We ran r2SCAN meta-GGA on the Cd_{In} defect in Ca₃Pt₈In (R3m) (1 in 4) and found that its a-axis lattice constant is 5.387 Å, its c lattice constant is 26.40 Å, its average distance from the dopant site to its 16 nearest neighbors is 3.174 Å and its relative variation of the volume per atom is -0.106 %.
We ran PET-OMat-S (machine-learned potential) on the Au_{Mo} defect in C11b MoGe₂ (1 in 16) and found that its substitution energy E_sub is 2.36 eV.
We ran r2SCAN meta-GGA on the Si_{In} defect (site 2 of 4) in In₄GaAlSb₆ (C2) (1 in 12) and found that its DOS within ~0.4 eV of EF is 0.386 states/eV per atom.
When a Ti₂CoGa(110) slab (P4/mmm) (9.8 Å film) is calculated with DFT-LDA, the computed E_gap is 0.00 eV.
When the v_{B}⁰ defect in HZn₂BO₄ (P2₁) (32-atom cell, from the pure elements) is calculated with DFT-LDA (remark: doubtful: it includes the strain energy of another functional's geometry), the ΔEf is 10.28 eV.
We ran HISS on TiMnO₄ (Cccm) and found that its computed maximum gap around the Fermi energy is 3.851 eV, its computed gap between the highest occupied and lowest unoccupied levels is 3.851 eV and its maximum local spin moment is 2.772 μ_B.
When W₂PtPd₃ (Pmm2) is calculated with PET-MAD-S 1.6 (machine-learned potential) (remark: without LO-TO splitting), the maximum zone-center phonon frequency (no LO-TO splitting) is 222 cm⁻¹.
We ran r2SCAN+SOC on the v_{Ag}⁰ defect in Zr₅AgSn₃ (P6₃/mcm) (36-atom cell, from the pure elements) (remark: doubtful: it includes the strain energy of another functional's geometry) and found that its ΔEf is 0.29 eV.
We ran DD-r2SCANH on Ba₄SO₃ (P4̄3m) and found that its computed E_gap is 4.47 eV.
We ran r2SCAN meta-GGA on a neutral N vacancy (next to 1 Al, 2 Ga and 1 In) in InGa5Al2N8 (P-4m2) (32-atom cell) and found that its average outward displacement of the defect's nearest neighbors is -0.054 Å and its maximum host-atom displacement is 0.386 Å.
When Mg2AuAg (Fm-3m) is calculated with HSE06 hybrid DFT, the DOS within ~0.2 eV of EF is 0.237 states/eV per atom and the Fermi velocity averaged over the Fermi surface is 14.60 10⁵ m/s.
We ran r2SCAN meta-GGA on the (001) surface of AuCu3In (Imma) (19.1 Å film) and found that its mean nearest-neighbour distance is 2.548 Å, its film thickness measured between the outermost atomic centers is 17.48 Å and its shortest interatomic distance d_min is 2.430 Å.
When the Pb_{Sb} defect (site 3 of 4) in Bi₂Sb₄Se₄Te₅ (P1) (1 in 8) is calculated with HSE06+D3(BJ), the computed gap between the highest occupied and lowest unoccupied levels is 0.000 eV and the computed maximum gap around the Fermi energy is 0.268 eV.
When Ag7Cu2 (P-3m1) is calculated with r2SCAN meta-GGA, the atomic volume is 16.1 Å3/atom.
When the Brᵢ⁰ defect in SnBr₂ (P6₃/m) (36-atom cell) is calculated with HSE06 hybrid DFT, the computed maximum gap around the Fermi energy is 2.510 eV, the computed gap between the highest occupied and lowest unoccupied levels is 0.000 eV, the total magnetization of the cell is 1 μ_B and the maximum local spin moment is 0.280 μ_B. When undoped SnBr2 (Pnma) is measured, the band gap is 3.4 eV (powder, 300 K, diffuse reflectance).
We ran DFT (PBEsol) on the Si_{Ga} defect in Sc₂ZnGa (P4/mmm) (1 in 8) and found that its substitution energy E_sub is -0.14 eV.
When a (010) film of Rb₂NiS₂ (about 11 Å thick (on the ordered crystal's own axes), with Te for the outermost S) is calculated with r2SCAN meta-GGA, the IP is 3.84 eV.
We ran r2SCAN+D3(BJ) on a sheet of ordered Hf₀.₂₅Zr₀.₇₅S₂ (P2/m) (1 layer) (remark: doubtful) and found that its conduction-band effective mass is 0.52 m_0.
We ran HSE06 hybrid DFT on the v_{Ti}⁰ defect in Ti₂Ir₂In (P4/mbm) (30-atom cell) and found that its DOS within ~0.4 eV of EF is 0.523 states/eV per atom.
We ran HSE06 hybrid DFT on Heusler VNi₂Al and found that its DOS within ~0.4 eV of EF is 0.510 states/eV per atom.
When the Nb_{V} defect in RbVN₂ (Fd3̄m) (12.5% Nb) is calculated with DFT (PBEsol), the computed maximum gap around the Fermi energy is 0.654 eV and the computed gap between the highest occupied and lowest unoccupied levels is 0.654 eV.
We ran optB88-vdW on the Ir_{W}⁰ defect in W₂IrCo (P4/mmm) (32-atom cell) and found that its DOS within ~0.4 eV of EF is 0.614 states/eV per atom.
We ran DFT (PBEsol) on In₃Bi₃S₈ (R3̄m) and found that its DOS within ~0.4 eV of EF is 0.234 states/eV per atom.
When the v_{Hf}⁰ defect in ordered Hf₀.₅Ti₀.₅N (P6₃/mmc) (32-atom cell, from the pure elements) is calculated with LAK (remark: doubtful: it includes the strain energy of another functional's geometry), the ΔEf is 3.26 eV.
We ran r2SCAN meta-GGA on a Ca₅Zn₄Ga(101) slab (P4/mmm) (7.1 Å film) and found that its mean nearest-neighbour distance is 2.984 Å, its film thickness measured between the outermost atomic centers is 7.010 Å and its shortest interatomic distance d_min is 2.680 Å.
When a Co₃PtPd(112̄0) slab (R3m) (7.9 Å film) is calculated with r2SCAN meta-GGA, the DOS within ~0.2 eV of EF is 0.792 states/eV per atom, the spin polarization ratio near the Fermi energy is -64.81 % and the maximum local spin moment is 2.198 μ_B.
We ran DFT (PBEsol) on La₄Y₄Bi₃Sb (I4mm) and found that its isotropic aggregate VP is 3.638 km/s, its speed of sound (shear waves, polycrystal) is 2.021 km/s and its θD^el is 213.2 K.
We ran r2SCAN meta-GGA on a neutral Si-on-Mo antisite in Ta3MoSi2 (Fmm2) (36-atom cell) and found that its DOS within ~0.4 eV of EF is 0.610 states/eV per atom.
We ran r2SCAN meta-GGA on the v_{Al}⁰ defect in Sc₂FeAl₄Si₂ (I4/mmm) (36-atom cell) and found that its DOS within ~0.4 eV of EF is 0.423 states/eV per atom.
We ran r2SCAN meta-GGA on Ba3NbTi2O9 (P-3m1) and found that its a-axis lattice constant is 5.705 Å and its c lattice constant is 6.990 Å.
We ran DFT (PBEsol) on TiCoPtAl (I-4m2) and found that its a-axis lattice constant is 3.903 Å, its c lattice constant is 7.031 Å, its D_calc is 10.20 g/cc, its mean nearest-neighbour distance is 2.626 Å and its Ti–neighbour distance averaged over the 12 closest atoms is 2.671 Å.
We ran r2SCAN meta-GGA on a Nb₃B₄(100) slab (Immm) (7.8 Å film) and found that its surface energy σ is 3.26 J/m².